Calculated properties

[DFT (r2SCAN)] uranium dodecaboride in Fm3̄m: largest site-resolved magnetic moment = 0.92 μ_B, saturation magnetisation μ_0M_s = 0.00 T, magnitude of the spin polarisation P at the Fermi energy = 0.00 %, energy of the lowest non-ferromagnetic order relative to the ferromagnetic state = -18 meV per magnetic atom
[DFT (r2SCAN)] (013)-oriented Ho₂WO₆ surface in P2/c (remark: may be polar): surface energy σ = 1.2 J m-2
[DFT (r2SCAN)] MgAl2Po4 in I-4: high-frequency dielectric constant ε_∞ (r2SCAN) = 8.07
[hybrid DFT (HSE06)] Na₃LiWO₅ in P1̄: calculated energy gap = 5.0 eV
[an estimate of Ce³⁺'s light (r²SCAN+U ΔSCF and a learned potential's force constants)] Sr2Hf7O16 in R-3: estimated Stokes shift for trivalent cerium = 0.19 eV, est. emission FWHM per band (Ce³⁺ doublet, 300 K) = 178 meV
[DFT (r2SCAN)] La₂Ga₆Al in P3̄m1, P interstitial (Pᵢ): lattice volume expansion due to a single phosphorus interstitial = 29.0 Å³, change in total magnetic moment of the cell on adding one P atom = 0.00 μ_B
[DFT (r2SCAN)] La₃Pd₅Si in Imma: lowest E_f (antisite pair) = 0.91 eV
[a hydrogen-like model (on r²SCAN's band mass)] YTa₃N₆ in P2₁/m, S atom occupying a N lattice site (SN) (remark: a hydrogen-like estimate): E_C − E_D (HSE06) = 0.00 eV, HSE06 depth of the defect's deepest level from the nearer band edge = 0.00 eV
[DFT (r2SCAN)] Ag₄Al₇ in C2/m: volume per atom = 16 Å³/atom
[DFT (r2SCAN)] Ag₂In₂TeS₃ in C2: incompressibility = 52 GPa
[DFT (r2SCAN)] Ga₈Sb₇N in F4̄3m: ΔE_f = -0.1 eV atom⁻¹
[r²SCAN+rVV10] NaCuTe2 in P4/nmm: volume per atom = 25 Å³/atom
[DFT (r2SCAN)] HoMgCd in P6̄2m (remark: 4f moments left out): net magnetic moment μ = 0.0 μB per atom
[HSE06+D3] Pb₄SnTeS₄ in R3m: net magnetic moment μ = 0.0 μB per atom
[optB86b-vdW] (001)-oriented hafnium tritelluride surface in P2₁/m: surface energy σ = 0.2 J m-2
[DFT (r2SCAN)] YMgCo₂Ni₂ in Imm2: net magnetic moment μ = 0.6 μB per atom